Computed values

rocksalt lead monoselenide (space group Fm3̄m) was studied in GW (G0W0 from r2SCAN), where its theoretical widest gap in the density of states around EF equals 0.729 eV and its theoretical ε(lowest unoccupied) − ε(highest occupied) equals 0.729 eV. Measurements on PbSe (Fm-3m) find a band gap of 0.26 eV (295 K, optical absorption edge). The (0001) surface of CdSb₂ (space group P3̄m1) (16.4 Å thin film) was studied in DFT (r2SCAN), where its mean distance to the closest neighbouring atom equals 2.936 angstrom, its extent of the slab's atomic coordinates along the surface normal equals 14.35 angstrom and its separation of the closest pair of atoms equals 2.853 angstrom. Within hybrid DFT (HSE06), Pd substituting for Pt in Sr6PtNi (space group P-31c) (1 in 4) is found to have a DOS near EF (about ±0.4 eV) of 0.568 states/eV per atom. Within DFT (r2SCAN), Ni₂Cu₆Ru (space group Immm) is found to have a crystal density of 9.550 g cm⁻³, a mean distance to the closest neighbouring atom of 2.472 angstrom, a unit-cell parameter a of 3.663 angstrom, a b of 7.475 angstrom, a unit-cell edge length c of 7.617 angstrom and an average distance d_avg from Ni to the 12 nearest atoms of 2.531 angstrom. Within r2SCAN+SOC, a germanium-on-copper substitution (GeCu) in Al₃Cu₂ (space group P3̄m1) (1 out of 12) is found to have a DOS near EF (about ±0.4 eV) of 0.251 states/eV per atom. Within DFT (r2SCAN), S substituting for B (site 2 of 3) in YB4 (space group P4/mbm) (6.25% S) is found to have a unit-cell parameter a of 7.167 angstrom, a unit-cell edge length c of 4.101 angstrom, a mean dopant-site bond length (CN = 3) of 1.892 angstrom and a volume change per atom of 3.913 %. A (110) film of PdPtMo (thickness ≈ 11 Å, indices referred to the ordered cell) was studied in hybrid DFT (HSE06), where its work function φ equals 5.2 eV. Within rVV10, an arsenic-on-molybdenum substitution (AsMo) in alpha-molybdic anhydride (space group Pnma) (As doping level: 12.5%) is found to have a total magnetic moment per cell of 1 Bohr magnetons and a maximum local spin moment of 0.609 Bohr magnetons. Within DFT-LDA, a nitrogen-on-oxygen substitution (NO) in ScGeO (space group P4/nmm) (1 out of 8) (remark: doubtful: it includes the strain energy of another functional's geometry) is found to have a ΔE_sub of 3.6 eV. Within WC, In2TeSe (space group R-3m) (remark: doubtful: it includes the strain energy of another functional's geometry) is found to have a formation energy from the elements of -0.4 eV/atom. IrSc₅LuO₁₂ (space group P1) was studied in DFT (PBEsol) (remark: doubtful: the gap is so narrow that the bands may be inverted), where its hole eff. mass (directional harmonic avg.) equals 2.451 m0. Within TM, Ti₂Al₂GeO₉ (space group C2/m) (remark: doubtful: it includes the strain energy of another functional's geometry) is found to have a formation energy from the elements of -2.6 eV/atom. Within vdW-DF, a selenium-on-tellurium substitution (SeTe) (site 3 of 3) in La₆GeTe₅ (space group C2/m) (1 out of 15) is found to have a DOS near EF (about ±0.4 eV) of 0.613 states/eV per atom. A neutral Zn vacancy (site 3 of 8) in Zn8SSe7 (space group P3m1) (48-atom cell, from the pure elements) was studied in hybrid DFT (HSE06) (remark: doubtful: it includes the strain energy of another functional's geometry), where its defect formation energy equals 4.4 eV. The (100) surface of MnK₂I₅ (space group I4mm) (4.2 Å thin film) was studied in vdW-DF, where its maximum local spin moment equals 3.967 Bohr magnetons. Sc substituting for Cu in Sr2CuO3 (space group Immm) (1 in 5) was studied in DFT (r2SCAN) (remark: doubtful: the average over energy may be far from the value at the Fermi level itself, and can even change the other way), where its DOS near EF (about ±0.4 eV) equals 0.185 states/eV per atom. Within PET-MAD-S 1.6 (machine-learned potential), a neutral calcium monovacancy (VCa) (site 2 of 2) in PdYCa₂Sr (space group P4/mmm) (30-atom cell, chemical potentials of the pure elements) is found to have a defect formation energy of 0.9 eV. Ga₂Ba₃Ge₂ (space group Immm) was studied in r2SCAN+SOC (remark: doubtful: it includes the strain energy of another functional's geometry), where its formation energy from the elements equals -0.7 eV/atom. Within DFT (r2SCAN), InNi₂Co₂Sb (space group P6̄m2) (remark: not the ground state; doubtful; without LO-TO splitting) is found to have a highest phonon wavenumber at q = 0 (without LO–TO splitting) of 247 cm-1. Within PET-OMat-S (machine-learned potential), Ni₃Pt₂Co (space group P3m1) is found to have a V/N of 13 Å³/atom. Within DFT (r2SCAN), a titanium-on-aluminum substitution (TiAl) in TaAlPb₂O₆ (space group Fm3̄m) (1 out of 4) (remark: doubtful: the run may have ended in a false, metastable or unconverged electronic or spin state) is found to have a total magnetic moment per cell of 0.931 Bohr magnetons and a maximum local spin moment of 0.486 Bohr magnetons. A neutral barium monovacancy (VBa) in WCuBa₂O₆ (space group I4/mmm) (30-atom simulation cell) was studied in r2SCAN+D3(BJ)-ATM (remark: doubtful: the moment doesn't fit the electron count, so bands are partly filled on this k-mesh), where its total magnetic moment per cell equals 4.625 Bohr magnetons and its maximum local spin moment equals 0.928 Bohr magnetons. The (010) surface of K2PbSSe (space group P21/m) (8.6 Å film) was studied in hybrid DFT (HSE06), where its ionization energy equals 4.0 eV. The (11-20) surface of KZn4P3 (space group R-3m) (4.0 Å film) was studied in hybrid DFT (HSE06), where its theoretical VBM–CBM gap equals 2.4 eV.